At the GFN1-xTB (tight binding) level, orthorhombic PbSi5Ge6 (space group C222, #21) shows a volume of 24 Å³ per atom.

At the r²SCAN level, orthorhombic Al2InBP4 (space group Imm2, #44) shows a volume of 20 Å³ per atom.

At the r²SCAN level, LaAgIn5 (space group P4/mmm) shows a volume of 26 Å³ per atom.

According to PET-MAD-S 1.6 (machine-learned potential), triclinic Sn4Ge4SeSTe6 (space group P-1, #2) (-1.2% biaxial strain in the (001) plane) has a volume of 28 Å³ per atom.

At the GGA-PBEsol level, tetragonal Hf3Ba4S10 (space group I4/mmm, #139) shows a volume of 25 Å³ per atom.

At the GGA-PBEsol level, trigonal K2Fr4ICl5 (space group P-3m1, #164) (at 2 GPa) shows a volume of 37 Å³ per atom.

At the MACE-MPA-0 (machine-learned potential) level, trigonal TaYN2O (space group P3221, #154) shows a volume of 13 Å³ per atom.

At the PET-MAD-S 1.6 (machine-learned potential) level, tetragonal Zr2SrBaO6 (space group P4/mmm, #123) shows a volume of 15 Å³ per atom.

According to r²SCAN, cubic YB12 (space group Fm-3m, #225) has a volume of 8 Å³ per atom. When it is measured, the volume is 8.11 Å³/atom (diffraction).

According to PET-MAD-S 1.6 (machine-learned potential), orthorhombic Cu2SrO3 (space group Pmmn, #59) (+0.8% biaxial strain in the (010) plane) has a volume of 13 Å³ per atom.

At the GGA-PBEsol level, tetragonal Fe2Y3B2N3 (space group I4/mmm, #139) (no spin) shows a volume of 12 Å³ per atom.

According to r²SCAN, orthorhombic ZrS2 (space group Pmmn, #59) has a volume of 19 Å³ per atom.

According to GGA-PBEsol, tetragonal Au4NbMg3 (space group P4/mmm, #123) (+1% biaxial strain in the (001) plane) has a volume of 17 Å³ per atom.

At the r2SCAN+D3(BJ)-ATM level, monoclinic LiH4PCO3 (space group P21/c, #14) (-2.4% uniaxial strain along [010]) shows a volume of 10 Å³ per atom. In the lab, unstrained LiH4PCO3 (P21/c) shows a volume of 9.95 Å³/atom (85 K, diffraction).

At the r2SCAN+D3(BJ)-ATM level, monoclinic C10H8As3O6Ta (space group C2, #5) shows a volume of 14 Å³ per atom.

At the GGA-PBEsol level, rhombohedral Co6Mo7 (space group R-3m, #166) (+4.5% uniaxial strain along [1-100]) shows a volume of 13 Å³ per atom.

At the GGA-PBEsol level, AuCu3-type Pd3Y shows a volume of 17 Å³ per atom. Experimentally, Pd3Y (Pm-3m) has a volume of 16.74 Å³/atom (diffraction).

At the WC level, tetragonal PtBaSi3 (space group I4mm, #107) (-1.5% biaxial strain in the (001) plane) shows a volume of 19 Å³ per atom.

According to GGA-PBEsol, monoclinic WMoZrO8 (space group Cm, #8) (+1.5% uniaxial strain along [010]) has a volume of 17 Å³ per atom.

At the r2SCAN+D3(BJ) level, orthorhombic HfS3 (space group Cmcm, #63) shows a volume of 21 Å³ per atom.

At the GFN1-xTB (tight binding) level, 1T-NbSe2 shows a volume of 17 Å³ per atom. Measurements on NbSe2 (P-6m2) find a volume of 21.56 Å³/atom (diffraction).

At the r²SCAN level, VCrMnGe (space group F-43m) (remark: doubtful) shows a volume of 12 Å³ per atom.

At the GGA-PBEsol level, 6H-Ta2SrBa3O9 (+0.8% biaxial strain in the (0001) plane) shows a volume of 16 Å³ per atom. Experimentally, unstrained Ta2SrBa3O9 (P63/m) has a volume of 16.35 Å³/atom (diffraction).

At the TM level, rhombohedral Ga3Se3S (space group R-3m, #166) shows a volume of 21 Å³ per atom.

At the HSE level, tetragonal Zn2Ni4TiGe (space group P4/mmm, #123) shows a volume of 12 Å³ per atom.

At the r2SCAN+D4 level, CdHg3MgSe5 (space group Imm2) shows a volume of 28 Å³ per atom.

At the r²SCAN level, orthorhombic Sr2BaO3 (space group Immm, #71) (Immm order) shows a volume of 19 Å³ per atom.

According to rigid-ion Morse (force field), orthorhombic ordered Ba0.75Ca0.25O (space group Cmmm, #65) has a volume of 19 Å³ per atom.

At the r²SCAN level, tetragonal Sc2Ca3O6 (space group I4/mmm, #139) shows a volume of 14 Å³ per atom.

At the r²SCAN level, monoclinic V2Ti2Si2C (space group Cm, #8) (at 12 GPa) shows a volume of 12 Å³ per atom.

According to GGA-PBEsol, InSbF6 (space group C2/m) has a volume of 18 Å³ per atom.

According to r²SCAN, hexagonal VNb2Ta2N5 (space group P-6m2, #187) (-3% biaxial strain in the (0001) plane) has a volume of 10 Å³ per atom.